DFT results

crystal, space group, system, theory, remark, result, lab value
hexagonal YPt6B2, P6/mmm, -, r2SCAN meta-GGA, -, lattice constant a 5.548 Å; lattice constant c 5.522 Å, -
rhombohedral CoOsF6, R-3, -, r2SCAN meta-GGA, -, lattice constant a 5.045 Å; lattice constant c 13.75 Å; density 5.968 g/cm³; mean distance to the nearest neighbour 1.959 Å; shortest distance between two atoms 1.951 Å, -
tetragonal BaAgCuSb2, P4/nmm, -, r2SCAN meta-GGA, -, lattice constant a 4.772 Å; lattice constant c 11.08 Å; density 7.272 g/cm³; mean distance to the nearest neighbour 2.883 Å; shortest distance between two atoms 2.628 Å, -
tetragonal Ru4Zn2SnGe, P4/mmm, "Sb_Sn center, 1-in-4 replacement", r2SCAN meta-GGA, -, lattice constant a 4.296 Å; lattice constant c 6.116 Å; mean distance from the doped site to its 14 nearest neighbours 2.833 Å; change in volume per atom -0.120 %, -
monoclinic AgNCO, P21/m, "Ta_Ag center, 1-in-8 replacement", r2SCAN+D3(BJ), -, lattice constant a 3.194 Å; lattice constant b 6.170 Å; lattice constant c 6.164 Å; mean distance from the doped site to its 2 nearest neighbours 2.004 Å; change in volume per atom 6.319 %, -
FeCl4, Cmmm, -, rVV10, -, lattice constant a 7.625 Å; lattice constant b 8.300 Å; lattice constant c 3.423 Å, -
black orthorhombic CsPbI3, -, -, HSE06 hybrid DFT, -, lattice constant a 10.81 Å; lattice constant b 4.861 Å; lattice constant c 18.09 Å; density 5.039 g/cm³; mean distance to the nearest neighbour 3.340 Å; shortest distance between two atoms 3.094 Å, "a = 10.434, b = 4.79, c = 17.761 Å (293 K, diffraction, on the paper's own axes)"
tetragonal ScZr3Rh12, P4/mmm, "W_Zr center (site 2 of 2), 1-in-6 replacement", r2SCAN meta-GGA, -, lattice constant a 3.907 Å; lattice constant c 15.65 Å; mean distance from the doped site to its 12 nearest neighbours 2.715 Å; change in volume per atom -0.976 %, -
monoclinic InSb2Se4, C2/m, -, rev-vdW-DF2, -, lattice constant a 7.109 Å; lattice constant b 4.113 Å; lattice constant c 12.88 Å; density 6.057 g/cm³; mean distance to the nearest neighbour 2.867 Å; mean distance from Se to its 3 nearest neighbours 2.875 Å, -
body-centered cubic Ta, -, -, r2SCAN meta-GGA, -, lattice constant a 3.311 Å; density 16.56 g/cm³; mean distance to the nearest neighbour 2.867 Å; mean distance from Ta to its 8 nearest neighbours 2.867 Å, "a = 3.31 Å (bcc), density 16.6 g/cm³ (cubic)"
monoclinic Bi3InTe6, Cm, "Ge_Bi center (site 3 of 3), 1-in-9 replacement", rVV10, -, lattice constant a 7.660 Å; lattice constant b 4.454 Å; lattice constant c 20.42 Å; mean distance from the doped site to its 6 nearest neighbours 3.110 Å; change in volume per atom -2.083 %, -
Mg3Zn2STe4, Cm, -, DFT (PBEsol), -, lattice constant a 7.482 Å; lattice constant b 4.333 Å; lattice constant c 18.09 Å; density 4.267 g/cm³; mean distance to the nearest neighbour 2.620 Å; mean distance from Zn to its 4 nearest neighbours 2.602 Å, -
tetragonal GaAl3N4, I-42m, -, r2SCAN meta-GGA, -, lattice constant a 4.402 Å; lattice constant c 8.800 Å, -
hexagonal HgZnSTe, P63mc, "I_Te center, 1-in-8 replacement", r2SCAN meta-GGA, -, lattice constant a 4.298 Å; lattice constant c 13.88 Å; mean distance from the doped site to its 4 nearest neighbours 2.968 Å; change in volume per atom 1.980 %, -
tetragonal MgCdSSe, P4/mmm, -, DFT (PBEsol), -, lattice constant a 3.849 Å; lattice constant c 5.440 Å, -
orthorhombic In2SeS, Imm2, -, r2SCAN+D3(BJ), -, lattice constant a 3.948 Å; lattice constant b 33.40 Å; lattice constant c 6.824 Å; density 5.029 g/cm³; mean distance to the nearest neighbour 2.554 Å; mean spacing of the layers 8.350 Å, -
tetragonal Rh5Zn, P4/mmm, -, r2SCAN meta-GGA, -, lattice constant a 2.708 Å; lattice constant c 11.16 Å; density 11.77 g/cm³; mean distance to the nearest neighbour 2.663 Å; shortest distance between two atoms 2.650 Å, -
orthorhombic Y2Cu4SnGe3, C222, "Pt_Cu center (site 3 of 3), 1-in-12 replacement", DFT (PBEsol), -, lattice constant a 5.771 Å; lattice constant b 5.760 Å; lattice constant c 10.47 Å; mean distance from the doped site to its 5 nearest neighbours 2.584 Å; change in volume per atom 0.919 %, -
W7Mo5, C2/m, -, r2SCAN meta-GGA, -, lattice constant a 13.41 Å; lattice constant b 3.161 Å; lattice constant c 8.939 Å; density 15.48 g/cm³; mean distance to the nearest neighbour 2.735 Å; β of the conventional cell 90.02 °, -
orthorhombic GeS2, Fdd2, "W_Ge center (site 2 of 2), 1-in-12 replacement", r2SCAN meta-GGA, -, lattice constant a 12.01 Å; lattice constant b 22.79 Å; lattice constant c 7.101 Å; mean distance from the doped site to its 4 nearest neighbours 2.285 Å; change in volume per atom -3.554 %, -
orthorhombic Ga2AsSb, Pmn21, "Sn_Ga center (next to 1 As and 3 Sb), 1-in-16 replacement", r2SCAN meta-GGA, -, lattice constant a 4.210 Å; lattice constant b 8.430 Å; lattice constant c 5.920 Å; mean distance from the doped site to its 4 nearest neighbours 2.766 Å; change in volume per atom 2.337 %, -
orthorhombic Sr2PdSn3, Fmmm, "Eu_Sr center (next to 2 Pd and 10 Sn), doped with 25% europium", DFT (PBEsol), -, lattice constant a 8.875 Å; lattice constant b 9.363 Å; lattice constant c 16.23 Å; mean distance from the doped site to its 12 nearest neighbours 3.507 Å; change in volume per atom -2.628 %, -
rhombohedral LaFeAl2O6, R3, -, r2SCAN meta-GGA, not the ground state, lattice constant a 5.175 Å; lattice constant c 13.30 Å, -
monoclinic LaRhSb2, C2/m, -, r2SCAN meta-GGA, -, lattice constant a 6.317 Å; lattice constant b 6.317 Å; lattice constant c 10.68 Å, -
Y6CoSn2, P31m, "Al substituting for Sn, 1 in 6", r2SCAN meta-GGA, -, lattice constant a 8.501 Å; lattice constant c 3.888 Å; mean distance from the doped site to its 9 nearest neighbours 3.268 Å; change in volume per atom -0.631 %, -
monoclinic BaBi2O4, C2/m, -, rev-vdW-DF2, -, lattice constant a 19.55 Å; lattice constant b 4.463 Å; lattice constant c 6.193 Å; density 7.615 g/cm³; mean distance to the nearest neighbour 2.171 Å; β of the conventional cell 92.03 °, -
cubic MgIrPtZn, F-43m, -, r2SCAN meta-GGA, -, lattice constant a 6.111 Å, -
hcp Ru, P63/mmc, "Ga substituting for Ru, 1 in 36", r2SCAN meta-GGA, -, lattice constant a 2.703 Å; lattice constant c 4.274 Å; mean distance from the doped site to its 12 nearest neighbours 2.707 Å; change in volume per atom 0.213 %, -
antiferroelectric NaCN, Pmmn, -, r2SCAN meta-GGA, -, lattice constant a 3.590 Å; lattice constant b 5.373 Å; lattice constant c 4.844 Å; density 1.742 g/cm³; mean distance to the nearest neighbour 1.606 Å; mean distance from N to its nearest neighbour 1.173 Å, "a = 3.621, b = 5.446, c = 4.823 Å (5 K, neutron powder diffraction, on the paper's own axes); NaCN (cubic, Fm-3m): density 1.595 g/cm³ (293 K)"
CaLa2HfO6, P21/c, "Ag substituting for Ca, 1 in 4", r2SCAN meta-GGA, -, lattice constant a 5.750 Å; lattice constant b 5.966 Å; lattice constant c 10.16 Å; mean distance from the doped site to its 6 nearest neighbours 2.332 Å; change in volume per atom -0.067 %, -
orthorhombic Li2MgCl4, Cmmm, -, r2SCAN meta-GGA, -, lattice constant a 7.238 Å; lattice constant b 10.29 Å; lattice constant c 3.615 Å, -
Ga3Al4As7, I-4m2, "Hg substituting for Ga (site 1 of 2), 1 in 6", r2SCAN meta-GGA, -, lattice constant a 4.010 Å; lattice constant c 40.34 Å; mean distance from the doped site to its 4 nearest neighbours 2.616 Å; change in volume per atom 1.475 %, -